Simulation summary

Task: estimate the r²SCAN result for Sc4Co2GaGe (P4/mmm).
Answer: maximum on-site magnetic moment 1.75 μ_B, saturation magnetisation μ_0M_s 0.19 T, absolute spin polarisation at the Fermi level 28 % and energy by which FM order is favored over the best competing order 47 meV per magnetic atom

Q: What does HSEsol give for EuBi11O11(SO3)6F (P1, triclinic) (remark: the magnetic order is undecided)?
A: The maximum on-site magnetic moment is 6.74 μ_B and the saturation magnetisation μ_0M_s is 0.12 T.

Task: estimate the r2SCAN+U result for YAl7Cr8Sb8O48 (Cmm2, orthorhombic) (remark: the magnetic order is undecided).
Answer: maximum on-site magnetic moment 1.80 μ_B, saturation magnetisation μ_0M_s 0.25 T and energy by which FM order is favored over the best competing order -1 meV per magnetic atom

Q: What does r2SCAN+U give for SmNiO3 (Pnma, orthorhombic) (remark: 4f moments left out)?
A: The maximum on-site magnetic moment is 1.44 μ_B, the saturation magnetisation μ_0M_s is 0.21 T and the energy by which FM order is favored over the best competing order is 34 meV per magnetic atom.

Q: What does r²SCAN give for VBe2C2 (P-3m1)?
A: The maximum on-site magnetic moment is 0.50 μ_B, the saturation magnetisation μ_0M_s is 0.00 T, the absolute spin polarisation at the Fermi level is 0.00 % and the energy by which FM order is favored over the best competing order is -6.5 meV per magnetic atom.

Q: What does r²SCAN give for SrCe2O2 (I4/mmm) (remark: the magnetic order is undecided)?
A: The maximum on-site magnetic moment is 0.98 μ_B.

Q: What does r²SCAN give for MnNiAl2 (I4/mmm, tetragonal)?
A: The maximum on-site magnetic moment is 3.03 μ_B, the saturation magnetisation μ_0M_s is 0.00 T, the absolute spin polarisation at the Fermi level is 0.00 % and the energy by which FM order is favored over the best competing order is -125 meV per magnetic atom.
Experiment gives Ni0.5Mn0.5Al (alloy, Pm-3m) a saturation moment per atom of 0.385 μB (4 K, vibrating sample magnetometry).

Q: What does GGA-PBEsol give for CsBa6Ru3Os2O18 (P-3m1, trigonal)?
A: The maximum on-site magnetic moment is 0.79 μ_B, the saturation magnetisation μ_0M_s is 0.01 T and the absolute spin polarisation at the Fermi level is 41 %.

Q: What does r²SCAN give for Pa2CuAu3 (Pmm2, orthorhombic) (remark: the magnetic order is undecided)?
A: The maximum on-site magnetic moment is 0.96 μ_B, the saturation magnetisation μ_0M_s is 0.24 T and the absolute spin polarisation at the Fermi level is 42 %.

Q: What does r²SCAN give for EuZr3C2N2 (R-3m, rhombohedral) (remark: the magnetic order is undecided)?
A: The maximum on-site magnetic moment is 6.41 μ_B, the saturation magnetisation μ_0M_s is 0.00 T, the absolute spin polarisation at the Fermi level is 0.00 % and the energy by which FM order is favored over the best competing order is -3 meV per magnetic atom.

Task: estimate the r2SCAN+rVV10 result for SnTa2SeS4 (P21/c, monoclinic).
Answer: maximum on-site magnetic moment 0.28 μ_B, saturation magnetisation μ_0M_s 0.00 T, absolute spin polarisation at the Fermi level 0.00 % and energy by which FM order is favored over the best competing order -14 meV per magnetic atom

Task: estimate the r2SCAN+U result for NiMnAl2O6 (P-1, triclinic) (remark: the magnetic order is undecided).
Answer: maximum on-site magnetic moment 2.54 μ_B, saturation magnetisation μ_0M_s 0.00 T and energy by which FM order is favored over the best competing order -48.6 meV per magnetic atom

Q: What does HSE give for BaPbCo2Fe2F12 (Cc)?
A: The maximum on-site magnetic moment is 3.42 μ_B, the saturation magnetisation μ_0M_s is 0.08 T and the energy by which FM order is favored over the best competing order is -40 meV per magnetic atom.

Task: estimate the r2SCAN+U+rVV10 result for CoAl2O4 (Fd-3m, cubic).
Answer: maximum on-site magnetic moment 2.49 μ_B, saturation magnetisation μ_0M_s 0.00 T and energy by which FM order is favored over the best competing order -11 meV per magnetic atom
In experiments on CoAl2O4 (Fd-3m), the ordered moment is 1.9 μB (spinel, for Co, collinear, along [001]).

Task: estimate the r²SCAN result for Mn4Rh3Pd2Cd3 (P4/mmm, tetragonal).
Answer: maximum on-site magnetic moment 4.03 μ_B, saturation magnetisation μ_0M_s 0.00 T, absolute spin polarisation at the Fermi level 0.00 % and energy by which FM order is favored over the best competing order -17 meV per magnetic atom

Q: What does r²SCAN give for Ru3Nb5O16 (P1, triclinic)?
A: The maximum on-site magnetic moment is 0.48 μ_B, the saturation magnetisation μ_0M_s is 0.04 T, the absolute spin polarisation at the Fermi level is 97 % and the energy by which FM order is favored over the best competing order is 135 meV per magnetic atom.